According to HSE06, the Mn2ZnC (11-20) surface (R-3m) (d_slab = 4.2 Å) has a calculated energy band gap of 0.00 eV.
According to DD-r2SCANH, Li6P2Te3Se5 (P1) has a calculated energy band gap of 2.58 eV.
At the SCAN+rVV10 level, Ga3Al2N3Sb2 (Cm) shows a calculated energy band gap of 0.00 eV.
According to r²SCAN, a slab cut parallel to the (010) plane of MgNi5 (about 11 Å thick, with gold in place of the outermost nickel) has a calculated energy band gap of 0.00 eV.
According to HISS, Nb3V2W3 (Cmmm) has a calculated energy band gap of 0.00 eV.
According to r2SCAN+SOC, the (110) surface of Y5GaAl4 (P4/mmm) (5.0 Å film) has a calculated energy band gap of 0.00 eV.
At the HSE06 level, the BeZn4Se3Te2 (100) surface (Imm2) (d_slab = 4.0 Å) shows a calculated energy band gap of 2.97 eV.
According to HSE12s, YSc2Ni3 (P4/mmm) has a calculated energy band gap of 0.00 eV.
At the HSE06 level, the IrZn8 (100) surface (I4/mmm) (d_slab = 8.1 Å) shows a calculated energy band gap of 0.00 eV.
At the HSE12+SOC level, YBiV2O8 (I-4m2) shows a calculated energy band gap of 4.42 eV. In experiments on Bi0.5Y0.5VO4 (alloy, I41/amd), the band gap is 2.7 eV (diffuse reflectance onset).
According to HSE06, the BaAuGa2 (001) surface (Cmcm) (d_slab = 14.4 Å) has a calculated energy band gap of 0.00 eV.
According to PBEsol, the (11-20) surface of Ca2RhAl (R3m) (8.4 Å film) has a calculated energy band gap of 0.00 eV.
According to r²SCAN, the LaNi2GeN (100) surface (Cmcm) (d_slab = 3.7 Å) has a calculated energy band gap of 0.00 eV.
At the HISS level, La6CN2 (P-1) shows a calculated energy band gap of 0.00 eV.
According to HSE06, the Sr2CoPtO6 (100) surface (I4/m) (d_slab = 5.2 Å) (remark: doubtful) has a calculated energy band gap of 0.99 eV.
According to HSE06, Ru3Co2Ni2 (Cm) has a calculated energy band gap of 0.00 eV.